First-principles data

| compound | space group | system | theory | remark | result | expt. |
|---|---|---|---|---|---|---|
| hafnium tin oxide HfSnO₄ | #88 | - | PBE0@PBE | - | calculated bandgap 5.5 eV | - |
| cubic ZrO2 | Fm-3m | - | GGA-PBEsol | - | average volume per atom 11 Å³ per atom | volume = 11.34 Å³/atom (diffraction) |
| CoIr | P4/nmm | P4/nmm order with 50% unlike pairs | PET-OMat-S (machine-learned potential) | - | average volume per atom 13 Å³ per atom | - |
| tungsten titanium oxide WTiO₄ | #65 | (010)-plane biaxial strain: +2% | GGA-PBEsol | - | average DOS within approximately ±0.2 eV of the Fermi level 0.642 states/eV per atom; strain energy E_s 15.73 meV atom⁻¹; mean in-plane stress σ_∥ (positive = tensile) 11.52 GPa | - |
| cadmium indium aluminum oxide CdInAlO₄ | #160 | (11-20)-plane biaxial strain: -0.8% | GGA-PBEsol | - | strain energy E_s 1.146 meV atom⁻¹; mean in-plane stress σ_∥ (positive = tensile) -1.891 GPa | - |
| titanium niobium boride Ti₃NbB₄ | #6 | (010)-plane biaxial strain: -1.2% | MACE-MPA-0 (machine-learned potential) | - | strain energy E_s 4.612 meV atom⁻¹; mean in-plane stress σ_∥ (positive = tensile) -5.787 GPa | - |
| Na-Au compound Na₂Au | #140 | - | DFT-LDA | without LO-TO splitting | highest optical phonon frequency at Γ 205 cm^-1 | - |
| K₄SbTaO₆ | #143 | uniaxial strain ∥ [0001]: -1.5% | GGA-PBE | - | softest optical mode frequency at q = 0 (negative if unstable) 59.57 cm^-1 | - |
| α-PbO2-type tin dioxide | - | - | r2SCAN+rVV10 | - | electron effective mass m* 0.21 m₀ | SnO2 (P42/mnm): electron mass = 0.3 m_e (density-of-states) |
| Mg-Gd-Ga compound MgGdGa | #189 | - | GGA-PBEsol | - | a-axis length 7.249 angstrom; unit-cell edge length c 4.419 angstrom; calculated density 6.224 g/cm³; average nearest-neighbor distance ⟨d_NN⟩ 2.896 angstrom | - |
| Ni7Si4 | P-6m2 | +3% biaxial strain in the (0001) plane | PET-OMat-S (machine-learned potential) | - | strain energy E_s 25.62 meV atom⁻¹; mean in-plane stress σ_∥ (positive = tensile) 11.49 GPa | - |
| hexagonal-diamond germanium | - | - | PET-OMAD-S (machine-learned potential) | - | second-order elastic constant C44 37.02 GPa | - |
| niobium pentoxide | #10 | - | SevenNet-l3i5+D3(BJ) (machine-learned potential) | - | energy relative to the Pmmn phase 19.91 meV atom⁻¹ | - |
| CSi2N4 | P21/m | -1% uniaxial strain along [010] | GGA-PBEsol | - | calculated bandgap 2.2 eV | - |
| Na2Si2O5 | P4/mmm | -0.5% biaxial strain in the (100) plane | GGA-PBE | - | average volume per atom 10 Å³ per atom | unstrained Na2Si2O5 (P21/c): volume = 13.09 Å³/atom (diffraction) |
| niobium nitride | #186 | - | HSE06+SOC | - | calculated bandgap 0.0 eV | NbN (δ, cubic, Fm-3m): band gap = 0 eV (a metal, no gap) |
| VCuBr2F | P2/m | at 2.5 GPa | DFT-LDA | - | average volume per atom 18 Å³ per atom | - |
| GeSiCSn | #156 | - | PET-OMat-S (machine-learned potential) | - | average volume per atom 19 Å³ per atom | - |
| Li2TiWO6 | R3 | -2.25% uniaxial strain along [0001] | PET-OMAD-S (machine-learned potential) | - | strain energy E_s 3.178 meV atom⁻¹; stress along the uniaxial loading direction (positive for tension) -4.528 GPa | - |
| Ga4N3P | P3m1 | - | PBE+D3(BJ) | doubtful: the cell may not be fully relaxed | enthalpy of formation 0.0 eV/atom | - |
| molybdenum diphosphide | #12 | - | GGA-PBEsol | - | average DOS within approximately ±0.2 eV of the Fermi level 0.221 states/eV per atom; Drude plasma energy ħω_p averaged over directions 2.505 eV; directionally averaged resistivity–mean free path product 34.85 10⁻¹⁶ Ω m² | - |
| vanadium niobium oxide VNbO₄ | #47 | (001)-plane biaxial strain: +1.5% | GGA-PBE | - | magnetic moment 0.3 μB per atom | - |
| niobium tungsten oxide Nb₃WO₈ | #10 | uniaxial strain ∥ [010]: -3% | r2SCAN meta-GGA | - | average DOS within approximately ±0.4 eV of the Fermi level 0.378 states/eV per atom | - |
| HfZrO4 | Pc | +1.5% uniaxial strain along [001] | HSE06@PBE | - | calculated direct band gap 5.795 eV | - |